First-principles data

r2SCANh predicts that 2H delafossite AgAlO₂ has a computed largest gap near EF of 2.724 eV and a computed energy separation between the highest filled and lowest empty states of 2.724 eV. As measured, AgAlO2 (Pna21) has a band gap of 2.83 eV.

DFT (r2SCAN) gives BaAs₂P (C2/m, no. 12) a computed largest gap near EF of 0.670 eV and a computed energy separation between the highest filled and lowest empty states of 0.670 eV.

hybrid DFT (HSE06) gives a Pb substitutional on Cu in ordered CuIn₀.₅Al₀.₅S₂ (I-42m, no. 121) (1 in every 8 substituted) a computed largest gap near EF of 1.290 eV and a computed energy separation between the highest filled and lowest empty states of 0.000 eV.

hybrid DFT (HSE06) predicts that beta-HfMo₂O₈ has a computed largest gap near EF of 4.372 eV and a computed energy separation between the highest filled and lowest empty states of 4.372 eV.

MS0 predicts that a Se substitutional on As (next to 4 In) in ordered In₀.₇₅Al₀.₂₅P₀.₇₅As₀.₂₅ (R3m, no. 160) (1 in every 6 substituted) has a computed largest gap near EF of 1.085 eV and a computed energy separation between the highest filled and lowest empty states of 0.000 eV.

HISS gives a Ti substitutional on In in InS (Pnnm, no. 58) (with 25% titanium) (remark: doubtful) a computed largest gap near EF of 1.159 eV. Measurements on undoped InS (orthorhombic, Pnnm) find a band gap of 1.9 eV.

hybrid DFT (HSE06) predicts that Si substituting for W in wolframite-type MgWO4 (P2/c) (1 in 4) has a computed largest gap near EF of 2.337 eV, a computed energy separation between the highest filled and lowest empty states of 1.962 eV, a net spin magnetisation per cell of 2 μ_B and a maximum spin magnetic moment on a single atom of 0.671 μ_B. When undoped MgWO4 (P2/c) is measured, the band gap is 4.95 eV (77 K, excitation threshold of thermally stimulated luminescence).

DFT (PBEsol) predicts that Ge substituting for Al in In2GaAl3As6 (P31m) (1 in 9) has a computed largest gap near EF of 0.345 eV and a computed energy separation between the highest filled and lowest empty states of 0.000 eV.

DD-RSH-CAM gives a N substitutional on O (site 3 of 3) in Gd₂Ge₂O₇ (C2/m, no. 12) (1 in every 21 substituted) (remark: doubtful) a computed largest gap near EF of 5.008 eV.

B1WC predicts that KMgTlSiTe₄ (I222, no. 23) has a computed largest gap near EF of 2.415 eV and a computed energy separation between the highest filled and lowest empty states of 2.415 eV.

hybrid DFT (HSE06) gives a neutral N vacancy (site 8 of 8) in ordered In₀.₂₅Ga₀.₁₂₅Al₀.₆₂₅N (Cm, no. 8) (32-atom simulation cell) (remark: doubtful: the run may have ended in a false, metastable or unconverged electronic or spin state) a computed largest gap near EF of 2.429 eV, a net spin magnetisation per cell of 0.000 μ_B and a maximum spin magnetic moment on a single atom of 0.000 μ_B.

hybrid DFT (HSE06) gives V substituting for Mo in α-MoO3 (Pnma) (12.5% V) (remark: doubtful: the run may have ended in a false, metastable or unconverged electronic or spin state) a computed largest gap near EF of 0.693 eV, a computed energy separation between the highest filled and lowest empty states of 0.000 eV, a net spin magnetisation per cell of 0.500 μ_B and a maximum spin magnetic moment on a single atom of 0.473 μ_B. Experimentally, undoped MoO3 (Pnma) has a band gap of 2.9 eV (direct).

OFR2 gives Ta substituting for Pb in tetragonal PbTiO3 (P4mm) (1 in 8) a computed largest gap near EF of 1.877 eV and a computed energy separation between the highest filled and lowest empty states of 0.000 eV.

hybrid DFT (HSE06) predicts that a Ge substitutional on As in ScAsO₃ (R3m, no. 160) (1 in every 7 substituted) has a computed largest gap near EF of 2.870 eV, a computed energy separation between the highest filled and lowest empty states of 2.317 eV, a net spin magnetisation per cell of 1 μ_B and a maximum spin magnetic moment on a single atom of 0.362 μ_B.

PBE0 predicts that Pb substituting for Sn (5-fold site) in Sr4Sn4O11 (Pm) (25% Pb) has a computed largest gap near EF of 2.162 eV and a computed energy separation between the highest filled and lowest empty states of 2.162 eV.

DFT (r2SCAN) predicts that a neutral Al vacancy (site 2 of 4) in Ga4Al4N7P (Cm) (32-atom cell) (remark: doubtful: a label or description may not fit the structure that was computed) has a computed largest gap near EF of 0.525 eV and a computed energy separation between the highest filled and lowest empty states of 0.000 eV.

hybrid DFT (HSE06) predicts that Hg substituting for Zn (site 1 of 3) in MgCdZn6S8 (P-42m) (1 in 12) has a computed largest gap near EF of 2.904 eV and a computed energy separation between the highest filled and lowest empty states of 2.904 eV.

PBE0-1/3 gives Eu substituting for La in monoclinic LaTaO4 (P21/c) (1 in 4) (remark: doubtful) a computed largest gap near EF of 5.805 eV.

hybrid DFT (HSE06) predicts that a P substitutional on O (site 10 of 10) in BaTa₆O₁₆ (Amm2, no. 38) (with 6.25% phosphorus) has a computed largest gap near EF of 1.768 eV, a computed energy separation between the highest filled and lowest empty states of 1.768 eV, a net spin magnetisation per cell of 1 μ_B and a maximum spin magnetic moment on a single atom of 0.542 μ_B.

DFT (PBEsol) gives SnGe2SiO8 (Cmmm) a computed largest gap near EF of 1.759 eV and a computed energy separation between the highest filled and lowest empty states of 1.759 eV.

BLYP+D3(BJ) gives a neutral Cu antisite on the P site in K₂CuP (Cmcm, no. 63) (32-atom simulation cell) a computed largest gap near EF of 0.405 eV and a computed energy separation between the highest filled and lowest empty states of 0.085 eV.

r2SCAN-L gives SrMoF₆ (P312, no. 149) a computed largest gap near EF of 3.869 eV and a computed energy separation between the highest filled and lowest empty states of 0.404 eV.

DFT (r2SCAN) gives a neutral Ag vacancy (3-fold site) in Ag₅Hg₄P₈Cl₅ (C2/m, no. 12) (44-atom simulation cell) a computed largest gap near EF of 1.528 eV and a computed energy separation between the highest filled and lowest empty states of 0.000 eV.

hybrid DFT (HSE06) predicts that a Sr substitutional on Y (site 2 of 4) in ordered YSc₀.₇₅In₀.₂₅N₂ (Imm2, no. 44) (1 in every 8 substituted) (remark: doubtful: the cells may differ in a second way, such as a distortion that only some of them made, so their differences needn't come from the stated change) has a computed largest gap near EF of 1.415 eV and a computed energy separation between the highest filled and lowest empty states of 0.000 eV.

DD-r2SCANH predicts that a neutral Fr vacancy (8-fold site) in Fr₂AsP₂ (Fmmm, no. 69) (30-atom simulation cell) has a computed largest gap near EF of 1.080 eV, a net spin magnetisation per cell of 1 μ_B and a maximum spin magnetic moment on a single atom of 0.068 μ_B.

r2SCAN+D3(BJ) predicts that a neutral Sb vacancy (next to 1 Se and 5 Te) in Sb₂SeTe₂ (P2₁/m, no. 11) (40-atom simulation cell) has a computed largest gap near EF of 0.629 eV and a computed energy separation between the highest filled and lowest empty states of 0.000 eV. Experimentally, undoped Sb2SeTe2 (alloy, R-3m) has a band gap of 0.42 eV (98 K, FTIR).

CAM-B3LYP predicts that a neutral S vacancy in Hf₃Sn₂S₂Se₈ (P-3m1, no. 164) (45-atom simulation cell) has a computed largest gap near EF of 3.437 eV and a computed energy separation between the highest filled and lowest empty states of 3.437 eV.

hybrid DFT (HSE06) gives a Bi substitutional on Se (site 1 of 2) in ordered Sn₀.₂Ge₀.₈Se₀.₄Te₀.₆ (R3m, no. 160) (1 in every 8 substituted) a computed largest gap near EF of 0.215 eV and a computed energy separation between the highest filled and lowest empty states of 0.000 eV.

hybrid DFT (HSE06) gives HfNiGe (F-43m, no. 216) a computed largest gap near EF of 0.725 eV and a computed energy separation between the highest filled and lowest empty states of 0.725 eV.

hybrid DFT (HSE06) gives Si substituting for As in chalcopyrite ZnSnAs2 (I-42d) (1 in 16) a computed largest gap near EF of 0.551 eV and a computed energy separation between the highest filled and lowest empty states of 0.000 eV. In the lab, undoped ZnSnAs2 (I-42d) shows a band gap of 0.7 eV (polycrystal, thermal gap from Arrhenius slope of high-temperature conductivity).

DD-PBE0 gives SrNb2O6 (C2/m) a computed largest gap near EF of 5.871 eV and a computed energy separation between the highest filled and lowest empty states of 5.871 eV. Experimentally, SrNb2O6 (P21/c) has a band gap of 4.18 eV (powder, UV-vis diffuse reflectance absorption edge).

HISS gives a neutral Li vacancy in Li₂RhO₂F (P-3m1, no. 164) (54-atom simulation cell) a computed largest gap near EF of 3.813 eV, a computed energy separation between the highest filled and lowest empty states of 0.501 eV, a net spin magnetisation per cell of 1 μ_B and a maximum spin magnetic moment on a single atom of 0.178 μ_B.